Simulation summary

| compound | symmetry | theory | volume per atom [Å³ per atom] | lab value |
|---|---|---|---|---|
| chalcopyrite CuGaS2 | - | GGA-PBEsol | 18 | volume 18.75 Å³/atom (diffraction) |
| α-P4S3 | Pnma | optB86b-vdW | 24 | volume 24.29 Å³/atom (diffraction) |
| argyrodite-type Ag7AsS6 | - | vdW-DF-cx | 20 | volume 20.52 Å³/atom (diffraction) |
| AlV4S8 | F-43m | vdW-DF2 | 19 | - |
| Bi3(TeO6)(BO3) | P63 | revTPSS | 14 | volume 13.97 Å³/atom (293 K, diffraction) |
| antifluorite K2Se | Fm-3m | r²SCAN | 38 | volume 37.69 Å³/atom (diffraction) |
| CsNbB2O6 | Pmn21 | AM05 | 15 | volume 14.58 Å³/atom (diffraction) |
| CeSn3 | Pm-3m | vdW-DF-cx | 25 | volume 26.14 Å³/atom (diffraction) |
| Bi2Hg3S2Cl8 | C2/m | B3LYP | 30 | volume 26.40 Å³/atom (293 K, diffraction) |
| V5Ge3 | I4/mcm | LAK | 15 | V5Ge3 (P63/mcm): volume 14.23 Å³/atom (diffraction) |
| Tl4CdI6 | P4/mnc | GGA-PBE | 41 | volume 37.19 Å³/atom (293 K, diffraction) |
| CsTa3O6(SeO3)2 | P-3m1 | LDA | 15 | volume 15.47 Å³/atom (293 K, diffraction) |
| Ruddlesden–Popper Sr3Ti2O7 | I4/mmm | AM05 | 13 | volume 12.92 Å³/atom (diffraction) |
| GdAs | Fm-3m | HSE | 26 | volume 25.08 Å³/atom (diffraction) |
| hexagonal P4O10 | - | PBE0 | 18 | volume 14.48 Å³/atom (diffraction) |
| beta-K2CrO4 | - | r2SCAN+rVV10 | 16 | volume 16.84 Å³/atom (diffraction) |
| GdAg2 | I4/mmm | r2SCAN+rVV10 | 21 | volume 21.84 Å³/atom (diffraction) |
| LuAu2 | I4/mmm | OFR2 | 19 | - |
| Tl2CdSnSe4 | I-42m | HSEsol | 27 | - |
| β-HfB2O5 | - | r2SCAN+D4 | 8 | - |
| CsCl-type LaAg | Pm-3m | PET-OMat (a learned potential that was trained on PBE), at its own relaxed structure and not DFT's | 28 | volume 26.58 Å³/atom (diffraction) |
| ErFeO3 | Pnma | GGA-PBE | 11 | volume 11.15 Å³/atom (diffraction) |
| antiferroelectric orthorhombic NaNbO3 | Pbcm | optB88-vdW | 12 | volume 11.88 Å³/atom (diffraction) |
| WB4 | P63/mmc | HSEsol | 8 | - |
| NaB15 | Imma | AM05 | 8 | volume 7.92 Å³/atom (diffraction) |
| cubic perovskite BaZrO3 | - | GGA-PBE | 15 | volume 14.73 Å³/atom (diffraction) |
| lawsonite (CaAl2Si2O7(OH)2·H2O) | Cmcm | vdW-DF-cx | 9 | volume 8.88 Å³/atom (295 K, diffraction) |
| alpha-MoO3 | Pnma | GGA-PBEsol | 14 | volume 12.68 Å³/atom (293 K, diffraction) |
| γ-CuBr | - | B3LYP | 25 | volume 23.03 Å³/atom (diffraction) |
| green phase BaTm2CuO5 | - | r2SCANh | 13 | volume 13.39 Å³/atom (diffraction) |
| monoclinic Li2ZrO3 | C2/c | rev-vdW-DF2 | 10 | - |
| Na2ZnGe2Se6 | I4/mcm | vdW-DF-cx | 25 | volume 25.62 Å³/atom (293 K, diffraction) |